BiCdSrSb (Pnma) / r²SCAN / formation energy: -0.66 eV/atom
Co₄MnTh (P-6m2) / r²SCAN / volume: 14.7 Å³/atom
NiNa₂C₂ (P-3m1) / r²SCAN+rVV10 / net magnetic moment: 0.00 μB/atom
Sr2MnGaO5 (Cmc21) / r²SCAN / calculated band gap: 1.52 eV
ScPd2Au (Pmmn) / r²SCAN / shear modulus: 47 GPa / Young's modulus: 128 GPa
Be₉B₄₀ (P1), compare: elements / BEEF-vdW / formation energy in BEEF-vdW: -0.047 eV per atom / spread of the formation energy over BEEF-vdW's ensemble: 0.036 eV per atom
YCs₃F₆ (Fm-3m) / HSE / calculated least direct gap: 7.88 eV
B1 BaS / r²SCAN+rVV10 / calculated least direct gap: 2.61 eV; vs experiment: smallest direct gap 3.94 eV (NaCl type, single crystal, 2 K, direct gap at X point)
W₂Sr₂Ba₂Rb₂O₁₁ (C2) / r²SCAN / energy above competing phases: 23 meV/atom
NaB₃C (P4/mbm) / r²SCAN / net magnetic moment: 0.00 μB/atom
SrCN2 (I4/mcm) / HSEsol / net magnetic moment: 0.00 μB/atom
ordered In₀.₇₅Ga₀.₂₅Br (Pmm2) / DD-r²SCANH with spin-orbit coupling / excess of the least direct gap over the band gap by DD-r2SCANH: 0.50 eV
PbCuO2 (Imma), double counting: following, kelvin: 600 / PBEsol+DMFT at 600 K, paramagnetic / paramagnet's largest lasting local moment along one axis by DMFT: 0.8 μB / largest instantaneous local moment along one axis by DMFT: 0.93 μB
Mg₂SeO₆Te (Pmn2₁) / r²SCAN / formation energy: -1.79 eV/atom
Cr₂YSi₂C (P4/mmm) / r²SCAN / volume: 13.9 Å³/atom
OsCrBa₂O₆ (P-6m2) / r²SCAN+U / net magnetic moment: 0.00 μB/atom
Tl3AgTe2 (P21/m) / HSE / calculated band gap: 0.64 eV
HfNCl (R-3m) / r²SCAN+D4 / formation energy: -2.19 eV/atom
Ni₃GeB₂O₁₂C₂ (R-3) / r²SCAN / calculated band gap: 3.01 eV
VMn₂O₄ (Pna2₁) / r²SCAN+U / formation energy: -2.17 eV/atom
MoTaSe₄ (Pm) / r²SCAN+rVV10 / formation energy: -0.85 eV/atom
Sm3TiSb5 (P63/mcm) / r²SCAN+rVV10 / shear modulus: 37 GPa / Young's modulus: 95 GPa
Na₂Al₂O₇B₂ (P-31c) / r²SCAN / density: 2.53 g/cm³ / energy above competing phases: 11 meV/atom / cohesive energy: 5.97 eV/atom; vs experiment: density 2.532 g/cm³ (trigonal, powder, calculated from X-ray cell, X-ray Rietveld refinement)
BiBaF₆ (R-3) / a fit to the RPA's screening (on r²SCAN's bands) / inverse range of the screening: 1.34 Å⁻¹
NiHfTa2O8 (P2) / GGA-PBE / net magnetic moment: 0.00 μB/atom
FeO₂H (P2₁2₁2₁) / r²SCAN+U / volume: 8.3 Å³/atom; vs experiment: FeO2H (Cmc21): volume 9.31 Å³/atom (diffraction)
Cu2GaAlSe4 (I-4) / r²SCAN+rVV10 / formation energy: -0.65 eV/atom
NaAg2PS4 (I-42m) / HSE / calculated least direct gap: 3.24 eV / density: 3.62 g/cm³ / energy above competing phases: -8 meV/atom
VSBr (P-3m1) / r²SCAN+rVV10 / volume: 22.0 Å³/atom
LiMnAs (C2) / r²SCAN / volume: 18.2 Å³/atom; vs experiment: LiMnAs (P4/nmm): volume 18.72 Å³/atom (diffraction)
ZrCu₂Cs₂Te₄ (P4₂/mcm) / GGA-PBE / net magnetic moment: 0.00 μB/atom
Ba3Sr4O7 (Immm) / DD-r²SCANH with spin-orbit coupling / calculated band gap: 4.95 eV